Au₃InSn₂ (P4mm)
functional: r²SCAN+rVV10
density of states N(E) averaged over approximately EF ± 0.2 eV: 0.441 states/eV per atom

H₄SnNBr₃ (R3)
functional: r2SCAN meta-GGA
volume: 23 A^3/atom

TaCu₅ (C2/m)
functional: PET-OMat-S (machine-learned potential)
remark: without LO-TO splitting
highest Γ-point phonon frequency: 238 cm^-1

C2Br3N (P21/c), at 1.5 GPa
functional: rVV10
conduction-band effective mass: 1.77 m_e

ZrTi₂Nb₆ (C2/m)
functional: GGA-PBEsol
bulk modulus: 150 GPa

Sc₄Bi₃S (Cmmm)
functional: GGA-PBEsol
formation energy from the elements: -1.0 eV/atom

VPd₅Te (P4/mmm), -0.75% uniaxial strain parallel to [001]
functional: HSE06 hybrid DFT
net magnetization: 0.0 μ_B/atom

Ba₅AuZn₄ (P4/mmm)
functional: PET-MAD-S 1.6 (machine-learned potential)
min. optical phonon freq. at Γ (imag. as negative): 27.39 cm^-1

ZnAl₂SiN₄ (I4̄2m), fixed ZnAl₂GeN₄ cell
functional: GGA-PBEsol
modulus of rigidity (Hill average): 117.0 GPa
Young's modulus (Voigt–Reuss–Hill average): 284.9 GPa
C11: 261.5 GPa
C12: 118.1 GPa
C13: 121.6 GPa

PbHg₃SSe₃ (P3m1), biaxial ε∥ = -1.5%, (0001) plane
functional: PET-MAD-S 1.6+D3(BJ) (machine-learned potential)
energy difference ΔE with respect to the unstrained lattice: 2.908 meV per atom
mean in-plane stress σ∥ (positive = tensile): -1.035 GPa

tetragonal molybdenum monoboride, -4.5% [001] uniaxial strain, lateral dimensions fixed
functional: r2SCAN meta-GGA
density of states N(E) averaged over approximately EF ± 0.2 eV: 0.300 states/eV per atom
energy difference ΔE with respect to the unstrained lattice: 42.34 meV per atom
tension-positive uniaxial stress: -31.10 GPa

CsKOsO4 (I-4)
functional: HSE06 hybrid DFT
formation energy from the elements: -1.3 eV/atom

SrTaH7 (P21/m), at 6 GPa
functional: HSE06 hybrid DFT
calculated Eg (direct): 2.297 eV

InAlWO₆ (P3̄1c)
functional: PET-MAD-S 1.6 (machine-learned potential)
modulus of rigidity (Hill average): 84.95 GPa
Young's modulus (Voigt–Reuss–Hill average): 220.4 GPa
C11: 355.2 GPa
C12: 146.7 GPa
C13: 114.5 GPa
C33: 223.3 GPa

ThZrTiO₆ (Cm), +1.6% [100] uniaxial strain, lateral dimensions fixed
functional: r2SCAN meta-GGA
remark: doubtful
conduction-band effective mass: 3.93 m_e

SrFeBi₂O₆ (R3), +1% uniaxial strain parallel to [0001]
functional: GGA-PBEsol
volume: 15 A^3/atom

PbFI, freestanding sheet, uniaxially strained in-plane by +2%, normal to a shortest lattice vector
functional: GGA-PBEsol
average nearest-neighbor distance ⟨dNN⟩: 2.796 angstrom
thickness d from the bottommost to the topmost atom: 6.059 angstrom
shortest F–neighbor distance in the first coordination shell: 2.523 angstrom
largest F–ligand distance in the first coordination shell: 2.556 angstrom
in-plane transverse strain: -0.466 %

Hf₂Ti₂In (Pmmm)
functional: PET-OMAD-S (machine-learned potential)
volume: 20 A^3/atom

cubic indium phosphide (F4̄3m)
functional: GGA-PBEsol
volume: 25 A^3/atom
measured: volume = 25.27 Å³/atom (diffraction)

GaBN₂ (P4̄m2), +1% uniaxial strain parallel to [110]
functional: PET-MAD-S 1.6+D3(BJ) (machine-learned potential)
energy difference ΔE with respect to the unstrained lattice: 0.820 meV per atom
tension-positive uniaxial stress: 3.230 GPa

Rh3Pb2S2 (R-3m), +1.6% biaxial strain in the (0001) plane, other dimensions held
functional: rVV10+SOC
density of states N(E) averaged over approximately EF ± 0.2 eV: 0.592 states/eV per atom

Pt₃Pd₅ (I4̄m2)
functional: EAM (force field)
min. optical phonon freq. at Γ (imag. as negative): 84.33 cm^-1

HfCr₃N₂ (P4mm)
functional: GGA-PBEsol
remark: doubtful
formation energy from the elements: -0.8 eV/atom

TiV₄Nb (F4̄3m)
functional: HSE06 hybrid DFT
formation energy from the elements: 0.0 eV/atom

IrSb (Fm3̄m)
functional: PET-MAD-S 1.6 (machine-learned potential)
ΘD (elastic): 199.7 K

AgIn3As2Te2 (P-4m2), +2.25% shear strain between [001] and [100]
functional: PBE0
calculated energy band gap: 0.8 eV

Cu₂ZnPbS₂Se₂ (Fmm2)
functional: PET-MAD-S 1.6 (machine-learned potential)
remark: without LO-TO splitting
highest Γ-point phonon frequency: 286 cm^-1

ZnAl2SnN4 (I-42m)
functional: optPBE-vdW
ΘD (elastic): 606.1 K

Co₃Pd (P6̄m2)
functional: EAM (force field)
C44: 52.89 GPa
isotropic Poisson ratio (VRH): 0.355
longitudinal wave speed cL in a polycrystal: 5.132 km s⁻¹
transverse acoustic velocity vT in polycrystalline form: 2.431 km s⁻¹
ΘD (elastic): 353.6 K

Pb₇SiC₄ (P3m1)
functional: SCAN+rVV10
volume: 24 A^3/atom

As₂S₂Se (R3m), ε_biax = +1% in the (0001) plane, all other strains zero
functional: r²SCAN+D3(BJ)
conduction-band effective mass: 0.20 m_e

Sr2YRuO6 (C2/m)
functional: SevenNet-0 (machine-learned potential)
volume: 14 A^3/atom